## hexagonal NaAlPH (P6$_{3}$mc, no. 186)
AM05 results
theoretical energy band gap: 2.21 eV

## CaGeO$_{3}$ perovskite (Pnma, no. 62), (100) in-plane biaxial strain of -2.25%, no out-of-plane cell relaxation
rigid-ion Morse (force field) results
elastic strain energy: 18.52 meV per atom
average of the two in-plane principal stresses (tension taken as positive): -13.30 GPa

## alpha-V$_{2}$O$_{5}$ (Pmmn, no. 59)
DFT (r2SCAN) results
mean atomic volume: 12.7 A^3/atom
experiment: volume 12.65 Å³/atom (diffraction)

## GdVO4 (P4/nbm), -3% uniaxial strain along [110], other dimensions held
optB86b-vdW+U+SOC results
net spin moment: 1.16 μB per atom

## GaPbIO6 (P312), +0.5% biaxial strain in the (0001) plane
evGW0@r2SCAN results
theoretical direct band gap: 4.627 eV

## tetragonal Cs$_{2}$PoBr$_{2}$Cl$_{4}$ (I4/mmm, no. 139)
hybrid DFT (HSE06) results
remark: doubtful: it includes the strain energy of another functional's geometry
enthalpy of mixing ΔH$_{mix}$ from the Fm$\bar{3}$m end members Cs$_{2}$PoBr$_{6}$ and Cs$_{2}$PoCl$_{6}$: 2.265 meV per atom

## MnCo2Sn (Fm-3m), +1.12% shear strain between [110] and [001]
hybrid DFT (HSE06) results
remark: doubtful
elastic strain energy: 0.546 meV per atom
stress in shear: 1.039 GPa

## BiCuO4 (Cmmm), +1% biaxial strain in the (001) plane
PET-OMat-S (machine-learned potential) results
frequency of the lowest Γ-point optical mode (negative values denote imaginary frequencies): 30.45 cm^-1

## cubic TaC
N12 results
remark: without LO-TO splitting
highest-frequency Γ mode without LO–TO splitting: 593 cm^-1

## tetragonal VPd$_{2}$Au (P4/mmm, no. 123)
DFT (r2SCAN) results
mean atomic volume: 15.1 A^3/atom

## rhombohedral CsHSe (R3m, no. 160)
mTASK results
directionally averaged hole effective mass (harmonic mean): 1.398 mₑ

## RbSrBi (P4/nmm)
PET-OMat-S (machine-learned potential) results
elastic stiffness coefficient c$_{44}$: 3.99 GPa
Voigt-Reuss-Hill Poisson ratio ν$_{VRH}$: 0.298
aggregate compressional wave velocity V$_{P}$: 2.249 km s⁻¹
polycrystalline shear wave velocity: 1.207 km s⁻¹
Debye temperature from elastic wave velocities: 109.5 K